zircon-type holmium vanadate; HSE06 (remark: doubtful); calculated widest gap near the Fermi level: 2.620 eV; vs measured: band gap = 3.79 eV (optical absorption)
Rb2LiFeF6 (rubidium lithium iron fluoride) [Fm-3m], tin at the iron position (Sn_{Fe}), 1 out of 4; WC; calculated widest gap near the Fermi level: 1.575 eV; calculated gap between filled and empty levels: 0.000 eV
α-niobium(IV) oxide, neutral oxygen vacancy (V_{O}) (site 2 of 4), supercell size: 48 atoms; HSE06; calculated widest gap near the Fermi level: 0.938 eV; calculated gap between filled and empty levels: 0.938 eV; vs measured: undoped NbO2 (I41/a): band gap = 0.88 eV
VTaO4 (vanadium tantalum oxide) [P2/c]; r²SCAN; calculated widest gap near the Fermi level: 1.818 eV; calculated gap between filled and empty levels: 0.356 eV